Q: What does r2SCAN meta-GGA give for Bi-doped Ge(001) with −1.5% applied strain in Sb ambient (Δμ_Sb = −0.36 eV)?
A: The surface energy σ is 0.600 J/m^2, the surface-clearing potential is -0.808 eV, the chemical-potential margin to the nearest phase boundary is 0.45 eV and the segregation energy E_seg is -2.02 eV.

Task: estimate the r2SCAN meta-GGA result for SrNiSi₃(110) (I4mm) (NM calculation).
Answer: surface energy 1.03 J/m^2

Q: What does r2SCAN meta-GGA give for Er₂RhIrGa₄ (Amm2)?
A: The volume is 17.8 Å³ per atom.

Task: estimate the r2SCAN+rVV10 result for Cd2Br3Cl (R-3m).
Answer: formation energy -1.14 eV per atom

Q: What does DFT (PBE) give for LiBaN(10-11) (P6₃/mmc)?
A: The surface energy is 0.01 J/m^2.

Q: What does r2SCAN+U give for cubic SrCoO₃?
A: The calculated density is 5.77 g cm⁻³, the energy relative to competing phases is 82 meV/atom and the electronic density of states at the Fermi level N(EF) is 0.22 per eV per atom.
As measured, it has a density of 5.605 g/cm³ (perovskite, from unit-cell volume).

Task: estimate the r2SCAN meta-GGA result for Al₄C₃ (Fd-3m).
Answer: volume 11.2 Å³ per atom
Measurements on Al4C3 (R3m) find a volume of 11.39 Å³/atom (diffraction).

Task: estimate the r2SCAN meta-GGA result for TiFeOsSi (F-43m).
Answer: formation energy -0.59 eV per atom

Q: What does r2SCAN meta-GGA give for MoB₂P₄ (P3m1)?
A: The computed direct band gap is 1.09 eV.

Task: estimate the r2SCAN meta-GGA result for IrTe₂ (Pnma).
Answer: magnetic moment 0.00 μB/atom

Task: estimate the DFT (PBEsol) result for ZrCuSn₂ (P4/nmm).
Answer: calculated density 8.34 g cm⁻³ and electronic density of states at the Fermi level N(EF) 0.51 per eV per atom

Q: What does r2SCAN meta-GGA give for Ir₂Ga₉ (Pc)?
A: The volume is 16.4 Å³ per atom.
Measurements on it find a volume of 16.48 Å³/atom (diffraction).

Q: What does r2SCAN+rVV10 give for La₃InI₃ (Pm-3m)?
A: The γ (most stable face and termination) is 0.30 J/m^2 and the work function ϕ of the energetically favoured termination of the easiest-to-form crystal face is 2.71 eV.

Q: What does r2SCAN meta-GGA give for Ba(BrO₃)₂·H₂O (C2/c)?
A: The volume is 14.4 Å³ per atom.

Q: What does r2SCAN meta-GGA give for BeZrTe (I4/mmm)?
A: The calculated density is 5.00 g cm⁻³, the energy relative to competing phases is 597 meV/atom, the E_coh per atom is 4.08 eV per atom and the electronic density of states at the Fermi level N(EF) is 0.30 per eV per atom.

Q: What does VASP (PBEsol with hybrid band edges) give for 10^20.7 cm⁻³ Nb-doped MoS₂ from growth at 1100 °C and anion share 1 (remark: in holes, at the solubility limit)?
A: The log10 of the doping limit in cm⁻³ is 19.96.

Q: What does r2SCAN meta-GGA give for Si: silicon with 1 Cu and 2 H added, and 1 Si removed, in charge state −1, structure abd01a?
A: The energy change from the start is 0.04 eV.

Task: estimate the r2SCAN+rVV10 result for Ca₂(O₂)Cl₂ (C2/m).
Answer: calculated density 2.59 g cm⁻³, energy relative to competing phases 64 meV/atom and E_coh per atom 4.60 eV per atom

Task: estimate the r2SCAN+rVV10 result for ZnInGaS₄ (I-4).
Answer: energy relative to competing phases 19 meV/atom

Task: estimate the r2SCAN meta-GGA result for ReO(PO4) (P4/n) (no spin).
Answer: volume 11.1 Å³ per atom

Q: What does r2SCAN+rVV10 give for the (0001) surface of ZrSi2N4 (P-3m1)?
A: The ionization potential (IP) is 6.66 eV.

Q: What does r2SCAN+rVV10 give for MgZn₂(CO₃)₃ (C2/c)?
A: The hole self-trapping energy is 0.48 eV and the self-trapped hole level depth is 1.53 eV.

Q: What does r2SCAN meta-GGA give for LiScS2 (R-3m)?
A: The calculated density is 2.69 g cm⁻³ and the E_coh per atom is 4.90 eV per atom.

Task: estimate the r2SCAN meta-GGA result for As₂O₅ (P2₁2₁2₁).
Answer: magnetic moment 0.00 μB/atom